When Ag_Zn in C15 ZrZn2 (substitution level 1/16) is calculated with PET-OMat-S (machine-learned potential), the substitution energy is 0.65 eV.
We ran DFT (LDA) on As_Si (site 6 of 8) in ordered Hf0.5Zr0.25Ti0.25Si2 (Pm, no. 6) (substitution level 1/16) and found that its mean density of states in a window of roughly ±0.4 eV centred on EF is 0.303 states/eV per atom.
We ran DFT (PBE) on a neutral As-on-Ga antisite in CuAu-ordered Ga2SbAs (P-4m2) (32-atom cell) and found that its mean radial displacement of the defect's first coordination shell (positive outward) is 0.102 Å and its largest displacement magnitude among host-lattice atoms is 0.198 Å.
We ran r2SCAN+D3(BJ) on S_Mo^0 (next to 6 Se) in ordered W0.4Mo0.6S0.6Se1.4 (Cm, no. 8) (supercell of 30 atoms) and found that its mean radial displacement of the defect's first coordination shell (positive outward) is 0.064 Å and its largest displacement magnitude among host-lattice atoms is 0.152 Å.
We ran PBE0@PBE on a 2D slab of ordered W0.5Mo0.5STe (Cm, no. 8) (1 ML) (remark: doubtful) and found that its conduction band minimum below the vacuum level is 4.06 eV.
We ran DFT (PBEsol) on TaWMoN3 (R3, no. 146) and found that its a is 4.986 Å and its unit cell dimension c is 8.547 Å.
We ran DFT (r2SCAN) on a neutral O vacancy (next to 1 Ti) in BaSrTiSnO6 (Pmm2) (30-atom cell) and found that its total magnetic moment per cell is 2 μ_B and its max. atomic spin moment ms is 0.393 μ_B.
We ran SevenNet-l3i5 (machine-learned potential) on AlInO3 (R3c, no. 161) and found that its ΔEf is -2.23 eV/atom.
When ZrMoS4 (P-6m2, no. 187) is calculated with rev-vdW-DF2, the a is 3.359 Å and the unit cell dimension c is 12.27 Å.
When TiSnSe4 (Imma, no. 74) is calculated with MACE-MPA-0 (machine-learned potential), the ΔEf is -0.70 eV/atom.
When InGaAlN3 (P3m1, no. 156) is calculated with DFT (PBEsol), the a is 3.264 Å and the unit cell dimension c is 16.07 Å.
We ran DFT (PBEsol) on Sb substituting for As in CuPt-ordered Ga2PAs (R3m) (1 in 7) (remark: doubtful) and found that its substitution energy is 0.73 eV.
We ran DFT (PBEsol) on Mg substituting for In in LuAu2In (Fm-3m) (1 in 8) and found that its mean density of states in a window of roughly ±0.4 eV centred on EF is 0.387 states/eV per atom.
When V_W^0 (next to 3 S and 3 Te) in ordered WS0.5Se0.5Te (P3m1, no. 156) (supercell of 24 atoms) is calculated with HSE03, the calculated occupied-unoccupied gap is 0.000 eV.
When a (0001) film of Al (about 7 Å thick, with Co for the outermost Al) is calculated with DFT (PBEsol) (remark: doubtful), the mean density of states in a window of roughly ±0.2 eV centred on EF is 1.664 states/eV per atom and the max. atomic spin moment ms is 0.878 μ_B.
We ran DFT (PBE) on ZrSi2O6 (C222, no. 21) and found that its atomic volume is 17.5 Å³ per atom.
When ordered AlP0.25As0.5Sb0.25 (11-20) (R3m, no. 160) (4.1 Å thick layer) is calculated with DFT (r2SCAN) (remark: doubtful: it includes the strain energy of another functional's geometry), the E_surf is 0.61 J/m².
We ran PET-MAD-S 1.6 (machine-learned potential) on In2GaN3 (100) (I-4m2, no. 119) (5.2 Å thick layer) and found that its E_surf is 1.65 J/m².
When PtPdGeSi (Pmn2_1, no. 31) is calculated with DFT (PBEsol), the atomic volume is 15.4 Å³ per atom.
We ran DFT (PBEsol) on HfSnS4 (P2_1, no. 4) and found that its ΔEf is -0.88 eV/atom.
In the lab, FeVO4 (P-1) shows an ordered moment of 4.51 μB (for Fe, the largest of three sites, along the ellipse's major axis, at 2 K, by neutron diffraction). When FeVO4 (Cmcm, no. 63) is calculated with SCAN (remark: not the ground state), the max. atomic spin moment ms is 4.138 μ_B.
When a neutral Ga vacancy in GaAlO3 (R32) (40-atom cell, from the pure elements) is calculated with SevenNet-l3i5 (machine-learned potential), the formation energy E_f is 8.44 eV.
We ran optB88-vdW on Ag3Sb (100) (Pmmn, no. 59) (9.8 Å thick layer) and found that its mean density of states in a window of roughly ±0.2 eV centred on EF is 0.215 states/eV per atom.
We ran DFT (r2SCAN) on ordered Sc0.5Ga0.5N (11-20) (P3m1, no. 156) (10.1 Å thick layer) and found that its E_vac − E_VBM is 4.46 eV.